Simulation summary

Calculations on the (111) facet of K2S (potassium sulfide) in Fm-3m (8.3 Å thick layer) with LDA yield an E_vac − E_VBM of 3.50 eV.

With r2SCAN, we obtain for the (100) facet of RbAuI3 in C2/m (5.9 Å thick layer) an E_vac − E_VBM of 5.24 eV.

With PBE, we obtain for the (001) facet of Na2CdSnS4 in I-42m (6.6 Å thick layer) an E_vac − E_VBM of 6.33 eV.

With r2SCAN, we obtain for the (11-20) facet of BAlAsSb in R3m (3.9 Å thick layer) an E_vac − E_VBM of 5.51 eV.

With HSE06@PBE, we obtain for the (001) facet of scheelite zirconium germanate (8.0 Å thick layer) an E_vac − E_VBM of 8.81 eV.

With WC, we obtain for the (11-20) facet of ordered Hg0.5Zn0.5Te in R3m (6.7 Å thick layer) an E_vac − E_VBM of 5.09 eV.

Calculations on the (11-20) facet of ordered Mg0.5Zn0.5O in R3m (6.5 Å thick layer) with PBE yield an E_vac − E_VBM of 5.58 eV.

Calculations on the (100) facet of rutile-type zirconia in P42/mnm (4.9 Å thick layer) with PBE yield an E_vac − E_VBM of 7.58 eV.

With PBE, we obtain for a (11-20) film of ordered Sc0.5Al0.5N (roughly 9 Å in thickness, a {110} face of the cubic parent, outermost aluminum substituted with indium) an E_vac − E_VBM of 3.73 eV.

Calculations on a (11-20) film of CdSiAs2 (cadmium silicon arsenide) (thickness: approx. 8 Å, indexing: ordered cell, substitution: Bi for outermost As) with PW91 yield an E_vac − E_VBM of 4.30 eV.

Calculations on the (11-20) facet of R8 germanium (7.5 Å thick hydrogen-passivated film) with PBE yield an E_vac − E_VBM of 4.67 eV.

With PBEsol, we obtain for the (100) facet of orthorhombic strontium stannate in Pnma (11.6 Å thick layer) an E_vac − E_VBM of 5.86 eV. In experiments on SrSnO3 (Pnma), the ionisation energy is 7.923 eV (film, 11 nm, in situ UPS).

With LDA, we obtain for the (0001) facet of SnO2 (tin dioxide) in P3221 (6.4 Å thick layer) an E_vac − E_VBM of 7.97 eV. When SnO2 (rutile, P42/mnm) is measured, the ionisation energy is 8.5 eV.

Calculations on a sheet of BiSbSe3 in R3m (number of layers: 2) with PBE+D3(BJ) (remark: doubtful) yield an E_vac − E_VBM of 5.32 eV.

With PBEsol, we obtain for the (100) facet of matlockite-type BaFI in P4/nmm (11.5 Å thick layer) an E_vac − E_VBM of 5.15 eV.

Calculations on the (001) facet of NaBiO2 in C2/c (7.2 Å thick layer) with PBE yield an E_vac − E_VBM of 4.37 eV.